Simulation summary

Crystal, Symmetry, System, Functional, Mean atomic volume [A^3/atom], experiment
Si-III, -, -, GFN1-xTB (tight binding), 20.2, volume 18.26 Å³/atom (diffraction)
GaN, -, ε_biax = +0.75% in the (0001) plane, GFN1-xTB (tight binding), 13.1, unstrained GaN (P63mc): volume 11.52 Å³/atom (diffraction)
CoPt, Pm-3m, -, SevenNet-l3i5 (machine-learned potential), 13.6, CoPt (P4/mmm): volume 13.34 Å³/atom (diffraction)
PtAgCu2, R-3m, -, PET-OMAD-S (machine-learned potential), 13.7, -
trigonal Al5GaP6, P31m, -, GFN1-xTB (tight binding), 21.6, -
CoCu, P-6m2, -, DFT-PBEsol, 10.9, -
rhombohedral Zn5Sn, R32, -, DFT-PBE, 18.7, -
hexagonal ScBN2, P-6m2, -, rev-vdW-DF2, 10.2, -
tetragonal BaPbZr2O6, P4/mmm, -, DFT-PBE, 15.0, -
Cd3SeTe2, Cm, Cm order with 44% unlike pairs, PET-OMAD-S (machine-learned potential), 32.1, -
monoclinic AuBiS4, P2/m, -, DFT-PBEsol, 22.8, -
tetragonal Pb2HfTiO6, I4/m, -, DFT-PBE, 13.3, -